First-principles data

Task: estimate the r²SCAN result for LiLaTi2O6 in R3.
Answer: volume 11.4 Å³/atom

Task: estimate the r²SCAN+D3(BJ) result for VZrPt2S8 in P3m1 (at a pressure of 1.5 GPa).
Answer: density of states within about 0.4 eV of the Fermi level 0.270 states/eV per atom, spin polarisation near the Fermi level 67.22 % and largest spin moment on one atom 1.405 μB

Task: estimate the DD-r²SCANH result for AlCl3 in P21/c (at a pressure of 8 GPa).
Answer: computed band gap 6.64 eV

Task: estimate the PBEsol result for Cs2HfClBr5 in I4mm.
Answer: volume 34.5 Å³/atom

Task: estimate the rev-vdW-DF2 result for AuHSe in P-1.
Answer: energy of formation 0.10 eV/atom

Task: estimate the rev-vdW-DF2 result for Cr2NiAu in P4/mmm (+2.4% axial strain along [110] at fixed cross-section).
Answer: density of states within about 0.4 eV of the Fermi level 1.106 states/eV per atom and largest spin moment on one atom 2.224 μB

Q: What does HSEsol give for CaFe3O4 in Pm-3m (120° magnetically ordered state)?
A: The largest spin moment on one atom is 3.515 μB.

Measurements on unstrained VTe2 (C2/m) find a volume of 24.47 Å³/atom (diffraction).
Q: What does rev-vdW-DF2 give for 1T-VTe2 in P-3m1 (-3% biaxial strain in the (0001) plane)?
A: The volume is 24.5 Å³/atom.

Task: estimate the EAM (force field) result for Co3Cu2Pd2Ni in P-4m2.
Answer: volume 12.3 Å³/atom

Q: What does HLE17 give for Sn3HfS3Se5 in P3m1?
A: The computed smallest direct gap is 1.362 eV.

Q: What does r²SCAN give for Y3GeC in Pm-3m?
A: The density is 5.245 g/cm³, the mean distance to the nearest neighbour is 2.604 Å, the lattice constant a is 4.809 Å and the mean distance from the Ge site to its 12 nearest neighbours is 3.401 Å.

Task: estimate the rVV10 result for C14H8AuBi6O2 in P-1 (at 3 GPa).
Answer: density 6.529 g/cm³, mean distance to the nearest neighbour 1.486 Å and mean distance from the Bi site to its first shell of neighbours 2.277 Å